Computed values

MACE-MPA-0 (machine-learned potential) predicts that Ni3Co4 in I4/mmm (remark: without LO-TO splitting) has a top optical phonon of 251 cm⁻¹.
DFT (PBE) gives MgGePBi in R3m (+0.8% [1-100] uniaxial strain) (remark: doubtful: the k-mesh, or the interpolation on it, may be too coarse) a lattice constant c of 27.93 Å and a mean transverse strain of -0.092 %.
rev-vdW-DF2 predicts that MnPSe3 in R-3 (at 4 GPa) has a largest spin moment on one atom of 4.002 μB. In the lab, MnPSe3 (R-3) at ambient pressure shows an ordered moment of 4.74 μB (for Mn, 4.2 K, neutron powder diffraction).
PW91 predicts that B2 NiTi in Pm-3m has a density of states within about 0.2 eV of the Fermi level of 1.356 states/eV per atom and a mean Fermi velocity of 3.473 10⁵ m/s.
TPSS predicts that MoReS3Se in P3m1 (remark: doubtful: it includes the strain energy of another functional's geometry) has an energy of formation of -0.5 eV per atom.
r2SCAN meta-GGA gives rutile MoO2 (+3.6% [001] uniaxial strain) (remark: doubtful) a density of states within about 0.2 eV of the Fermi level of 0.183 states/eV per atom and a spin polarisation near the Fermi level of 100 %.
DFT (PBE) predicts that ZrNb5N6 in R32 (remark: doubtful: the average over energy may be far from the value at the Fermi level itself, and can even change the other way) has a density of states within about 0.4 eV of the Fermi level of 0.289 states/eV per atom.
r2SCAN meta-GGA predicts that Ag2TaNbO6 in R3 has a lattice constant a of 5.528 Å, a lattice constant c of 13.81 Å, a density of 7.982 g/cm³, a mean distance to the nearest neighbour of 2.023 Å, a shortest distance from Ta to its first shell of neighbours of 1.921 Å and a longest distance from Ta to its first shell of neighbours of 2.075 Å.
DFT (PBE) gives GeSi3 in P3m1 (+1% (10-10) biaxial strain) a lowest optical phonon at the zone centre (negative if imaginary) of 88.90 cm⁻¹.
DFT (PBE) gives a sheet of NbWTe4 a density of states within about 0.2 eV of the Fermi level of 0.658 states/eV per atom.
DFT (PBE) predicts that Lu2TaPO8 in Cm has a density of 8.223 g/cm³, a mean distance to the nearest neighbour of 1.878 Å, a lattice constant a of 14.80 Å, a lattice constant b of 3.694 Å, a lattice constant c of 5.107 Å and a β of the conventional cell of 93.66 °.
DFT (PBEsol) gives Cu3Au-type MnPd3 a net moment of 1.1 μB per atom.
DFT (PBEsol) gives CSn3O8 in R3m an energy of formation of -1.0 eV per atom.
PET-OMat-S (machine-learned potential) gives CaPbTi2S6 in P4/mmm a lowest optical phonon at the zone centre (negative if imaginary) of -170.2 cm⁻¹.
PBEsol+D3(BJ) gives BaSrO2 in P4/mmm an energy of formation of -2.7 eV per atom.
DFT (PBE) predicts that Na2Bi2S3Se in Imm2 (+0.8% uniaxial strain along [001]) has a longest distance from S to its first shell of neighbours of 3.258 Å and a mean transverse strain of -0.085 %.